Calculations on Mo₂W₅ (space group Fmmm) (+0.75% biaxial strain parallel to (100)) with EAM (force field) yield a mean atomic volume of 16.0 Å³/atom.
With RPBE, we obtain for cubic SnCsCl₃ a mean atomic volume of 37.9 Å³/atom. Experimentally, it has a volume of 33.35 Å³/atom (diffraction).
With rev-vdW-DF2, we obtain for Cr (space group Im-3m) (remark: doubtful) an elastic stiffness coefficient c44 of 85.74 GPa, a Poisson's ratio (Hill) of 0.316, a longitudinal wave speed c_L in a polycrystal of 7.468 km/s, a polycrystalline transverse sound velocity of 3.874 km/s and a θ_D from the mean sound velocity of 576.7 K. When it is measured, the C44 is 100.8 GPa (single crystal, 300 K), the Poisson's ratio is 0.21 (polycrystal, 295 K), the longitudinal speed of sound is 6.608 km/s (polycrystal, 293 K), the transverse speed of sound is 4.03 km/s (polycrystal, 293 K) and the Debye temperature is 610 K.
With PBE, we obtain for TaHf₅N₆ (space group Amm2) (biaxially strained by +1.6% in the (001) plane, cell otherwise fixed) (remark: doubtful) an elastic strain energy of 11.72 meV per atom.
With LDA, we obtain for Fe2Co2PdNi (space group Cm) a ρ of 9.838 g/cm³, a mean NN distance of 2.429 Å, a unit cell dimension a of 7.905 Å, a unit-cell edge length b of 3.509 Å, a lattice parameter c of 5.037 Å and a conventional-cell β of 107.5 degrees.
With PET-OMat-S (machine-learned potential), we obtain for VCuO4 (space group Imma) (+3% uniaxial strain along [001]) a mean atomic volume of 12.1 Å³/atom.
Calculations on Ni₅Sc (space group P6/mmm) with PBE yield a mean atomic volume of 12.9 Å³/atom. In the lab, it shows a volume of 12.34 Å³/atom (diffraction).
Calculations on Sr2YNbO6 (space group P4/mmm) with SevenNet-l3i5 (machine-learned potential) yield a lowest zone-centre optic mode frequency (negative when imaginary) of -289.4 cm^-1.
With rSCAN, we obtain for Pb₃STe₂ (space group I4/mmm) a mean atomic volume of 32.1 Å³/atom.
Calculations on B2 GaNi (space group Pm3̄m) with RPBE yield a mean atomic volume of 12.8 Å³/atom. Measurements on it find a volume of 12.02 Å³/atom (diffraction).
With PBEsol, we obtain for WSiC₂ (space group P6₃mc) (at the lattice parameters of TiSiC₂) a theoretical electronic band gap of 0.00 eV.
Calculations on Nb₃Mo₂N₅ (space group R3̄m) with PET-MAD-S 1.6 (machine-learned potential) yield a bulk modulus B_0 of 259 GPa.
Calculations on Al₂InBN₄ (space group Cm) with HSE06@PBE yield a theoretical electronic band gap of 2.85 eV.
With GLLB-SC, we obtain for Ba2SnTiO6 (space group P4mm) (+4.5% shear strain between [001] and [100]) (remark: doubtful) a hole effective mass (harmonic mean over directions) of 1.380 m0.
Calculations on a 2D sheet of GaInSe₂ (both in-plane lattice constants changed by +4.8%) with WC yield an elastic strain energy of 33.08 meV per atom and an avg. in-plane σ_2D (tension > 0) of 2.984 N/m.
Calculations on FeCsBr₄ (space group P4/mmm) with r2SCAN (remark: doubtful) yield a m_e* of 2.83 m0.
Calculations on KBr (space group Fm3̄m) (at the lattice parameters of KI) with SevenNet-0 (machine-learned potential) yield a bulk modulus B_0 of 4 GPa. When unstrained KBr (Fm-3m) is measured, the bulk modulus is 15.2 GPa.
With PET-MAD-S 1.6 (machine-learned potential), we obtain for Sn3STe2 (space group I4/mmm) a Voigt–Reuss–Hill shear modulus of 19.97 GPa, an E_Hill of 51.60 GPa, an elastic stiffness coefficient c11 of 69.19 GPa, an elastic stiffness coefficient c12 of 43.71 GPa, an elastic stiffness coefficient c13 of 10.17 GPa and an elastic stiffness coefficient c33 of 106.1 GPa.
Calculations on BaK2S2 (space group P-3m1) with r2SCAN yield a mean atomic volume of 32.7 Å³/atom.
With LDA, we obtain for Li2PtPdZn4 (space group R-3m) (-3% uniaxial strain along [11-20]) a D(E) averaged from about 0.2 eV below to about 0.2 eV above E_F of 0.298 states/eV per atom, an elastic strain energy of 1.338 meV per atom and an applied uniaxial stress (σ > 0 for tension) of -0.527 GPa.
Calculations on SiGe (space group R3̄m) with LAK yield a mean atomic volume of 22.1 Å³/atom.
With r²SCAN+rVV10, we obtain for Sn₄S₂SeTe (space group Pm) (at the lattice parameters of Ge₄S₂SeTe) a D(E) averaged from about 0.2 eV below to about 0.2 eV above E_F of 0.078 states/eV per atom.
Calculations on YSc₇N₈ (space group Cmmm) with PET-OMAD-S (machine-learned potential) (remark: without LO-TO splitting) yield a highest Γ-point phonon frequency of 663 cm^-1.
Calculations on MoNbTe₄ (space group P2₁/m) with LDA (remark: doubtful: it includes the strain energy of another functional's geometry) yield an E_f of -0.30 eV per atom.